Calculated properties

Calculations on tetragonal Pt3SrB (P4mm, #99) (with the lattice vectors of CaPt3B) with SCAN yield a density of states within about 0.2 eV of the Fermi level of 0.336 states/eV per atom.
Calculations on tetragonal Cu4Ti3Co (P4mm, #99) (shear strain of +5.4% between the [110] and [001] directions) with rSCAN yield a density of states within about 0.2 eV of the Fermi level of 0.965 states/eV per atom.
With HSE06 hybrid DFT, we obtain for monoclinic CoNbHfSi2 (C2/m, #12) (biaxial ε∥ = -3%, (010) plane) a density of states within about 0.2 eV of the Fermi level of 0.351 states/eV per atom, an energy relative to the unstrained cell of 29.85 meV/atom and a mean in-plane stress, positive in tension of -11.39 GPa.
Calculations on WC-type RuB (under uniaxial strain of +1.6% in the [11-20] direction) with r2SCAN meta-GGA yield a density of states within about 0.2 eV of the Fermi level of 0.273 states/eV per atom, a mean Fermi velocity of 6.807 10⁵ m/s, an energy relative to the unstrained cell of 3.573 meV/atom and a uniaxial stress, positive in tension of 7.095 GPa.
With DFT (PBEsol), we obtain for monoclinic V2LaO6 (C2/m, #12) (with the lattice vectors of ScV2O6) a density of states within about 0.2 eV of the Fermi level of 0.459 states/eV per atom, a spin polarisation near the Fermi level of 99.53 % and a largest spin moment on one atom of 0.480 μB.
With HSE12s, we obtain for cubic SnTi3 (Pm-3m, #221) (remark: doubtful: the average over energy may be far from the value at the Fermi level itself, and can even change the other way) a density of states within about 0.2 eV of the Fermi level of 0.896 states/eV per atom.
With AM05, we obtain for monoclinic Nb2HfSi3Ge3 (C2, #5) a density of states within about 0.2 eV of the Fermi level of 0.239 states/eV per atom.
Calculations on tetragonal SnNi2Co (P4/mmm, #123) with DFT (PBEsol) yield a density of states within about 0.2 eV of the Fermi level of 1.017 states/eV per atom, a mean Fermi velocity of 1.715 10⁵ m/s, a spin polarisation near the Fermi level of -66.91 % and a largest spin moment on one atom of 0.772 μB.
Calculations on tetragonal Mn2YbGe2 (I4/mmm, #139) with r2SCAN+rVV10 (remark: not the ground state; 4f moments left out) yield a density of states within about 0.2 eV of the Fermi level of 0.400 states/eV per atom, a spin polarisation near the Fermi level of 1.95 % and a largest spin moment on one atom of 3.834 μB. Measurements on it find an ordered moment of 3.03 μB (for Mn, at 10 K, by neutron diffraction, on a powder).
With r2SCAN meta-GGA, we obtain for tetragonal RuV5Si2 (P-4m2, #115) a density of states within about 0.2 eV of the Fermi level of 0.491 states/eV per atom.
With HSE06 hybrid DFT, we obtain for ScSi2 (Cmcm) (on the lattice of ScGe2) a density of states within about 0.2 eV of the Fermi level of 0.327 states/eV per atom.
With AM05, we obtain for tetragonal CoGe2 (P4_2/mnm, #136) (biaxial ε∥ = +1%, (001) plane) a density of states within about 0.2 eV of the Fermi level of 0.537 states/eV per atom, an energy relative to the unstrained cell of 1.983 meV/atom and a mean in-plane stress, positive in tension of 2.068 GPa.
With DFT-LDA, we obtain for tetragonal Al4Co3Pt (P4/mmm, #123) (under uniaxial strain of +1.5% in the [110] direction) a density of states within about 0.2 eV of the Fermi level of 0.369 states/eV per atom, an energy relative to the unstrained cell of 2.482 meV/atom and a uniaxial stress, positive in tension of 3.820 GPa.
With r2SCAN+rVV10, we obtain for TiVInC (P63mc) a density of states within about 0.2 eV of the Fermi level of 0.607 states/eV per atom.
Calculations on orthorhombic Au5Cr3 (Cmmm, #65) (at 4 GPa) with HISS (remark: not the ground state) yield a density of states within about 0.2 eV of the Fermi level of 0.242 states/eV per atom, a spin polarisation near the Fermi level of -4.31 % and a largest spin moment on one atom of 4.166 μB.
Calculations on hexagonal GaInHf4N2 (P-6m2, #187) with optB88-vdW yield a density of states within about 0.2 eV of the Fermi level of 0.303 states/eV per atom.
With DFT-LDA, we obtain for trigonal PbWS2Se2 (P3m1, #156) (with the lattice vectors of WSnS2Se2) a density of states within about 0.2 eV of the Fermi level of 0.327 states/eV per atom.
Calculations on tetragonal Al3AuTi4 (P4/mmm, #123) with rev-vdW-DF2 yield a density of states within about 0.2 eV of the Fermi level of 0.924 states/eV per atom.
With DFT (PBEsol), we obtain for orthorhombic Mo5Mn (Cmmm, #65) (remark: not the ground state) a density of states within about 0.2 eV of the Fermi level of 1.006 states/eV per atom, a spin polarisation near the Fermi level of 33.91 %, a shear modulus (Hill average) of 111.0 GPa, a Young's modulus (Hill average) of 285.9 GPa, a largest spin moment on one atom of 1.330 μB and a Poisson's ratio (Hill average) of 0.288.
With TASK, we obtain for tetragonal PbAlMn (P4/nmm, #129) a density of states within about 0.2 eV of the Fermi level of 0.434 states/eV per atom, a spin polarisation near the Fermi level of -42.66 % and a largest spin moment on one atom of 3.492 μB.
With HSE06 hybrid DFT, we obtain for orthorhombic NiIrMnTa (Pmmm, #47) a density of states within about 0.2 eV of the Fermi level of 0.386 states/eV per atom, a spin polarisation near the Fermi level of -82.85 % and a largest spin moment on one atom of 3.508 μB.
With vdW-DF2, we obtain for Ca3LaSe4 (Cmmm) a density of states within about 0.2 eV of the Fermi level of 0.308 states/eV per atom.
Calculations on hexagonal Pb2RhHf6 (P-62m, #189) (under uniaxial strain of +2% in the [0001] direction) with r2SCAN-L yield a density of states within about 0.2 eV of the Fermi level of 0.817 states/eV per atom.
Calculations on trigonal Cu2UAs2 (P-3m1, #164) with HSE06 hybrid DFT yield a density of states within about 0.2 eV of the Fermi level of 0.114 states/eV per atom, a spin polarisation near the Fermi level of 99.89 % and a largest spin moment on one atom of 1.898 μB.